Within DFT-r2SCAN, spinel GeCu2O4 is found to have a lattice constant a of 5.571 Å and a lattice constant c of 9.773 Å. In experiments on it, a = 5.594, c = 9.362 Å (50 K, neutron powder diffraction). Within DFT-r2SCAN, Re substituting for Co (12-fold site) in Co2Al5 [P63/mmc] (1 in 8) is found to have a lattice constant a of 7.640 Å, a lattice constant c of 7.624 Å, a mean distance from the doped site to its 12 nearest neighbours of 2.651 Å and a change in volume per atom of 2.250 %. Silicon incorporated on the aluminum sublattice (site 2 of 2) in trigonal Ga2AlAs3 [P3m1] (1 in every 6 substituted) was studied in DFT-r2SCAN, where its lattice constant a equals 4.029 Å, its lattice constant c equals 19.53 Å, its mean distance from the doped site to its 4 nearest neighbours equals 2.424 Å and its change in volume per atom equals 0.405 %. Zr substituting for Pt in CoPt3 [Pm-3m] (1 in 24) was studied in DFT-PBEsol, where its lattice constant a equals 3.842 Å, its mean distance from the doped site to its 12 nearest neighbours equals 2.731 Å and its change in volume per atom equals 0.940 %. Zirconium incorporated on the vanadium sublattice in monoclinic Ca2VO3 [C2/m] (1 in every 8 substituted) was studied in DFT-HSE06, where its lattice constant a equals 5.695 Å, its lattice constant b equals 3.296 Å, its lattice constant c equals 7.918 Å, its mean distance from the doped site to its 6 nearest neighbours equals 2.286 Å and its change in volume per atom equals 1.024 %. Li2TlBiCl6 [R-3] was studied in DFT-PBEsol, where its lattice constant a equals 6.570 Å and its lattice constant c equals 22.69 Å. Aluminum incorporated on the germanium sublattice in monoclinic ordered Sn0.4Ge0.2Si0.4 [C2/m] (1 in every 6 substituted) was studied in DFT-PBEsol, where its lattice constant a equals 7.187 Å, its lattice constant b equals 4.153 Å, its lattice constant c equals 17.57 Å, its mean distance from the doped site to its 4 nearest neighbours equals 2.553 Å and its change in volume per atom equals 0.166 %. HfZr2MoC4 [C2/m] was studied in DFT-PBEsol, where its lattice constant a equals 10.70 Å, its lattice constant b equals 3.221 Å, its lattice constant c equals 5.573 Å, its density equals 8.868 g/cm³, its mean distance to the nearest neighbour equals 2.244 Å and its β of the conventional cell equals 100.1 °. Within DFT-PBEsol, manganese incorporated on the yttrium sublattice in 2H-YCuO2 (1 in every 8 substituted) is found to have a lattice constant a of 3.458 Å, a lattice constant c of 11.25 Å, a mean distance from the doped site to its 6 nearest neighbours of 2.095 Å and a change in volume per atom of -3.246 %. Zr substituting for Yb in YbPdPb [P-62m] (1 in 9) was studied in DFT-r2SCAN, where its lattice constant a equals 7.844 Å, its lattice constant c equals 3.773 Å, its mean distance from the doped site to its 11 nearest neighbours equals 3.102 Å and its change in volume per atom equals -1.294 %. Within r2SCAN+D3(BJ), Te substituting for S (site 2 of 3) in TiS3 [P21/m] (1 in 24) is found to have a lattice constant a of 4.997 Å, a lattice constant b of 3.412 Å, a lattice constant c of 8.892 Å, a mean distance from the doped site to its nearest neighbour of 2.369 Å and a change in volume per atom of 2.225 %. Within r2SCAN+D3(BJ), HfPt3S8 [C2/m] is found to have a lattice constant a of 11.29 Å, a lattice constant b of 7.045 Å and a lattice constant c of 8.301 Å. Within DFT-r2SCAN, lithium incorporated on the sodium sublattice (site 2 of 2) in rhombohedral Na2CaSnBr6 [R3] (1 in every 6 substituted) is found to have a lattice constant a of 7.359 Å, a lattice constant c of 19.97 Å, a mean distance from the doped site to its 6 nearest neighbours of 2.821 Å and a change in volume per atom of -1.794 %. Al substituting for In in SrIr2In2 [I4/mmm] (1 in 10) was studied in DFT-r2SCAN, where its lattice constant a equals 4.475 Å, its lattice constant c equals 11.04 Å, its mean distance from the doped site to its 4 nearest neighbours equals 2.588 Å and its change in volume per atom equals -1.536 %. Within DFT-PBEsol, monoclinic ordered Cd0.8Hg0.2Te0.2S0.2Se0.6 [Pm] (remark: doubtful: the k-mesh, or the interpolation on it, may be too coarse) is found to have a lattice constant a of 7.512 Å and a lattice constant b of 4.336 Å. Within DFT-r2SCAN, Zn substituting for In (site 1 of 3) in In3Ga3B2As8 [Pm] (1 in 6) is found to have a lattice constant a of 6.949 Å, a lattice constant b of 3.874 Å, a lattice constant c of 13.13 Å, a mean distance from the doped site to its 4 nearest neighbours of 2.473 Å and a change in volume per atom of -1.927 %. Antimony incorporated on the magnesium sublattice in post-perovskite MgSiO3 (1 in every 12 substituted) was studied in DFT-HSE06, where its lattice constant a equals 2.694 Å, its lattice constant b equals 9.317 Å, its lattice constant c equals 6.699 Å, its mean distance from the doped site to its 8 nearest neighbours equals 2.360 Å and its change in volume per atom equals 3.948 %. monoclinic MgGaAs [C2] was studied in DFT-r2SCAN, where its lattice constant a equals 7.862 Å, its lattice constant b equals 4.545 Å, its lattice constant c equals 7.938 Å, its density equals 4.173 g/cm³, its mean distance to the nearest neighbour equals 2.559 Å and its β of the conventional cell equals 108.5 °. Within DFT-r2SCAN, tetragonal PdTeI [P4_2/mmc] is found to have a lattice constant a of 7.991 Å and a lattice constant c of 5.684 Å. Within DFT-r2SCAN, aluminum incorporated on the platinum sublattice in rhombohedral CaPtF6 [R-3] (1 in every 4 substituted) is found to have a lattice constant a of 5.201 Å, a lattice constant c of 14.64 Å, a mean distance from the doped site to its 6 nearest neighbours of 1.821 Å and a change in volume per atom of -2.366 %. Within DFT-r2SCAN, tetragonal W2B [I4/mcm] is found to have a lattice constant a of 5.565 Å and a lattice constant c of 4.766 Å. Measurements on it find a = 5.564 Å (tetragonal). Within DFT-r2SCAN, cobalt incorporated on the palladium sublattice in cubic Fr2PdBr6 [Fm-3m] (1 in every 4 substituted) is found to have a lattice constant a of 10.91 Å, a mean distance from the doped site to its 6 nearest neighbours of 2.413 Å and a change in volume per atom of -0.681 %. Within DFT-r2SCAN, Mo substituting for W in HfW4O12 [I4/mmm] (1 in 16) is found to have a lattice constant a of 7.605 Å, a lattice constant c of 7.283 Å, a mean distance from the doped site to its 6 nearest neighbours of 1.965 Å and a change in volume per atom of 0.000 %. Within DFT-HSE06, orthorhombic ordered Si0.5Ge0.5 [Pnnm] is found to have a lattice constant a of 5.543 Å, a lattice constant b of 7.843 Å, a lattice constant c of 3.926 Å, a density of 3.920 g/cm³, a mean distance to the nearest neighbour of 2.373 Å and a shortest distance between two atoms other than H of 2.345 Å. Within DFT-HSE06, orthorhombic BaMg2Te3 [Immm] is found to have a lattice constant a of 4.506 Å, a lattice constant b of 5.962 Å, a lattice constant c of 14.78 Å, a density of 4.758 g/cm³, a mean distance to the nearest neighbour of 2.955 Å and a mean distance from Te to its 2 nearest neighbours of 2.824 Å. Thallium incorporated on the lead sublattice in rhombohedral Pb2TaRuO6 [R-3] (1 in every 6 substituted) was studied in DFT-r2SCAN, where its lattice constant a equals 5.668 Å, its lattice constant c equals 13.81 Å, its mean distance from the doped site to its 12 nearest neighbours equals 2.874 Å and its change in volume per atom equals 0.046 %. Within DFT-r2SCAN, ScTaN2 [P63/mmc] is found to have a lattice constant a of 3.064 Å, a lattice constant c of 10.62 Å, a density of 9.769 g/cm³, a mean distance to the nearest neighbour of 2.209 Å and a shortest distance between two atoms of 2.207 Å. In the lab, it shows a = 3.053, c = 10.569 Å (ScMN2-type (inverse MAX phase), powder X-ray diffraction). tetragonal Ta3Mo [I4/mmm] was studied in DFT-r2SCAN, where its lattice constant a equals 4.617 Å and its lattice constant c equals 13.00 Å. Within DFT-r2SCAN, selenium incorporated on the sulfur sublattice in tetragonal BaCuAsS4 [I-4] (3.12% Se substitution) is found to have a lattice constant a of 6.894 Å, a lattice constant c of 8.001 Å, a mean distance from the doped site to its 2 nearest neighbours of 2.379 Å and a change in volume per atom of 0.452 %. Within DFT-r2SCAN, iridium incorporated on the tellurium sublattice in paratellurite (TeO2) (12.5% Ir substitution) is found to have a lattice constant a of 4.895 Å, a lattice constant c of 7.170 Å, a mean distance from the doped site to its 4 nearest neighbours of 1.985 Å and a change in volume per atom of -4.994 %. Phosphorus incorporated on the antimony sublattice (site 2 of 3) in trigonal Sb3Te2S [P-3m1] (1 in every 18 substituted) was studied in r2SCAN+D3(BJ), where its lattice constant a equals 4.155 Å, its lattice constant c equals 24.05 Å, its mean distance from the doped site to its 6 nearest neighbours equals 2.901 Å and its change in volume per atom equals -0.678 %. Within DFT-r2SCAN, chlorine incorporated on the tellurium sublattice (site 2 of 2) in rhombohedral Y8As3Te4S [R-3m] (25% Cl substitution) is found to have a lattice constant a of 8.258 Å, a lattice constant c of 21.11 Å, a mean distance from the doped site to its 6 nearest neighbours of 3.134 Å and a change in volume per atom of -2.002 %.